In experiments on Ga3Y5 (P4/ncc), the volume is 25.85 Å³/atom (diffraction). DFT (PBE) gives Ga3Y5 [P6_3/mcm] a cell volume per atom of 26.4 Å^3/atom.

r²SCAN+rVV10 predicts that CsS3Ta [Pnma] has a cell volume per atom of 28.8 Å^3/atom.

r2SCAN meta-GGA predicts that Li3MnP2 [I-42d] has a cell volume per atom of 16.2 Å^3/atom.

r²SCAN+rVV10 predicts that GaLi3P2 [Cmce] has a cell volume per atom of 16.2 Å^3/atom.

r2SCAN meta-GGA gives F7NaNiTi [Imma] a cell volume per atom of 14.2 Å^3/atom.

r²SCAN+U predicts that NaW2O6 [P4/mmm] has a cell volume per atom of 12.6 Å^3/atom.

DFT (PBE) predicts that Ta6Os3Cu [P4/mmm] has a cell volume per atom of 16.4 Å^3/atom.

r2SCAN meta-GGA predicts that Ca2Cu2Si3Zn [Amm2] has a cell volume per atom of 17.9 Å^3/atom.

r2SCAN meta-GGA predicts that Al2HfOs [Fm-3m] has a cell volume per atom of 15.6 Å^3/atom.

As measured, PrOI (P4/nmm) has a volume of 25.49 Å³/atom (diffraction). optB86b-vdW predicts that praseodymium oxyiodide [P4/nmm] has a cell volume per atom of 25.7 Å^3/atom.

r2SCAN meta-GGA predicts that AgGeSc [P-62m] has a cell volume per atom of 18.4 Å^3/atom.

r2SCAN meta-GGA gives CePt2Si [Cmcm] a cell volume per atom of 19.5 Å^3/atom.